C4H12N6 (P21/c): calculated and measured properties

Volume
- calculated, r2SCAN+rVV10: 7.42 Å³/atom
- lab: 7.92 Å³/atom (295 K, diffraction)